DFT results

Within DFT (PBE), KLiTa2O6 in Pmm2 is found to have a mean electron mass of 0.48 m_e.
Within DFT (PBE), Ba2TiSnO6 in P4/mmm (-3% biaxial strain in the (110) plane, other dimensions held) (remark: doubtful) is found to have a mean electron mass of 0.68 m_e.
Within DFT (PBE), Rb₄TiSe₄ in P4̄3m, #215 is found to have a mean electron mass of 1.76 m_e.
Within DFT (PBEsol), orthorhombic tridymite (silica) in C222₁, #20 (+4.5% [010] uniaxial strain) is found to have a mean electron mass of 0.56 m_e. Measurements on SiO2 (amorphous) find an electron mass of 0.5 m_e (film, tunnelling effective mass, thermally grown thin oxide, Fowler-Nordheim tunnelling).
Within PBE+D3(BJ), Mo₄S₄SeTe₃ in Pm, #6 is found to have a mean electron mass of 0.67 m_e.
BaSrHfTiO₆ in Pmm2, #25 was studied in PW91, where its mean electron mass equals 0.65 m_e.
MgGeO₂ in P4mm, #99 (under an applied pressure of 3 GPa) was studied in DFT (PBE), where its mean electron mass equals 0.82 m_e.
Within DFT-LDA, MgZn2Se3 in P3m1 is found to have a mean electron mass of 0.11 m_e.
Within DFT (PBE), LuZrNO₂ in Pmma, #51 is found to have a mean electron mass of 0.30 m_e.
ScHf₂TaO₈ in I4̄, #82 (biaxially strained by +1% in the (001) plane) was studied in DFT (PBEsol), where its mean electron mass equals 1.69 m_e.
Within vdW-DF-cx, CuAlAsCl in R3m, #160 (biaxially strained by +2.4% in the (0001) plane) is found to have a mean electron mass of 0.18 m_e.
GeSiO₄ in P2₁, #4 (under an applied pressure of 8 GPa) was studied in DFT-LDA, where its mean electron mass equals 0.49 m_e.
zinc-blende aluminum phosphide in F4̄3m, #216 (sheared by +1.5% between the [110] and [001] axes) was studied in DFT (r2SCAN) (remark: doubtful), where its mean electron mass equals 0.32 m_e.
Within DFT (PBEsol), MnZnSSe in Cm (remark: doubtful) is found to have a mean electron mass of 1.30 m_e.
Within DFT (PBE), GeSi₂O₆ in C2, #5 (-2.4% [100] uniaxial strain) is found to have a mean electron mass of 0.54 m_e.
SnSSe in P3m1 (+2.4% uniaxial strain along [1-100], other dimensions held) was studied in PBE+D3(BJ), where its mean electron mass equals 0.34 m_e.
Within DFT (PBE), Zn₃STe₂ in C222, #21 (under biaxial strain of +2.4% in the (001) plane, other dimensions fixed) is found to have a mean electron mass of 0.08 m_e.
alpha-gallium oxide in R3̄c, #167 (-2% [0001] uniaxial strain) was studied in DFT (r2SCAN), where its mean electron mass equals 0.25 m_e. When Ga2O3 (alpha (corundum, rhombohedral), R-3c) is measured, the electron mass is 0.316 m_e (film, along c, infrared ellipsometry).
Ga₃Al₄PAs₆ in Cm, #8 was studied in DFT (PBE), where its mean electron mass equals 0.08 m_e.
A 2D sheet of antimony selenide (uniaxial ε = +2% along the shortest lattice translation) was studied in DFT (PBEsol), where its mean electron mass equals 0.12 m_e.
Within PW91, Cd₄SSeTe₂ in Pm, #6 (under an applied pressure of 0.5 GPa) is found to have a mean electron mass of 0.05 m_e.
CaAs₂O₆ in P3̄1m, #162 was studied in WC, where its mean electron mass equals 0.45 m_e.
Mg₂SnS₄ in Pnma, #62 (+2.4% strain along the [010] axis, no transverse cell relaxation) was studied in DFT (PBE), where its mean electron mass equals 0.27 m_e.
Zn₂InAl₃O₈ in R3̄m, #166 was studied in DFT (PBEsol), where its mean electron mass equals 0.30 m_e.
Within DFT-LDA, GaMgInO₄ in R3m, #160 is found to have a mean electron mass of 0.26 m_e.
zinc-blende gallium arsenide in F4̄3m, #216 was studied in DFT (PBE), where its mean electron mass equals 0.03 m_e. When it is measured, the electron mass is 0.067 m_e (cubic, 300 K).
α-mercury sulfide (biaxially strained by -2% in the (0001) plane) was studied in DFT-LDA, where its mean electron mass equals 0.70 m_e. Experiment gives unstrained HgS (β, F-43m) an electron mass of 0.028 m_e.
Ge₇Si₃ in R3m, #160 was studied in GFN1-xTB (tight binding) (remark: doubtful: the gap is so narrow that the bands may be inverted), where its mean electron mass equals 0.32 m_e.
sodium hydroxide in R3m, #160 was studied in AM05, where its mean electron mass equals 0.44 m_e.
Within DFT (PBEsol), potassium orthostannate in P1̄, #2 (biaxially strained by -0.5% in the (001) plane) is found to have a mean electron mass of 0.45 m_e.
hafnium silicate in Cmmm, #65 (under an applied pressure of 3 GPa) was studied in DFT (PBEsol), where its mean electron mass equals 0.54 m_e.
SiCO₄ in Cmmm, #65 was studied in r2SCAN+rVV10, where its mean electron mass equals 0.44 m_e.